First-principles data

Q: What does GGA-PBEsol give for B2 rhodium aluminide (Pm-3m, No. 221) (uniaxial [111] strain of -1.5%)?
A: The mean atomic volume is 13 A^3/atom.

Q: What does PET-OMAD-S (machine-learned potential) give for AgAl4 (I4/mmm)?
A: The mean atomic volume is 16 A^3/atom.

Task: estimate the GGA-PBE result for Pt (Fm-3m).
Answer: mean atomic volume 16 A^3/atom
In the lab, it shows a volume of 15.08 Å³/atom (diffraction).

Q: What does GGA-PBEsol give for zinc-blende tin monocarbide?
A: The mean atomic volume is 16 A^3/atom.

Q: What does GGA-PBE give for yellow thallium monoiodide?
A: The mean atomic volume is 42 A^3/atom.
Experiment gives it a volume of 38.86 Å³/atom (diffraction).

Task: estimate the DFT-LDA result for aluminium (Al) (under biaxial strain of -0.8% in the (111) plane).
Answer: mean atomic volume 16 A^3/atom
Measurements on unstrained Al (Fm-3m) find a volume of 16.41 Å³/atom (diffraction).

Q: What does MACE-MPA-0 (machine-learned potential) give for LaRu<sub>2</sub>Si<sub>2</sub> (I4/mmm, No. 139)?
A: The mean atomic volume is 18 A^3/atom.

Q: What does LAK give for α-magnesium dihydride (at a pressure of 7.5 GPa)?
A: The mean atomic volume is 9 A^3/atom.
Experiment gives MgH2 (P42/mnm) at ambient pressure a volume of 10.27 Å³/atom (diffraction).